Benchmark for C15H8OCl4 (P1)

### Volume
| source | value | notes |
|---|---|---|
| r2SCAN+rVV10 | 11.87 Å³/atom | calculated |
| lab | 12.71 Å³/atom | 296 K, diffraction |